| crystal | symmetry | case | theory | atomic volume [Å^3/atom] | measured |
|---|---|---|---|---|---|
| HgPb₃Te₄ | No. 215 | - | GFN1-xTB (tight binding) | 41.7 | - |
| monoclinic tetrabromomethane | - | at 2 GPa | rVV10 | 25.6 | CBr4 (C2/c) at ambient pressure: volume = 31.88 Å³/atom (diffraction) |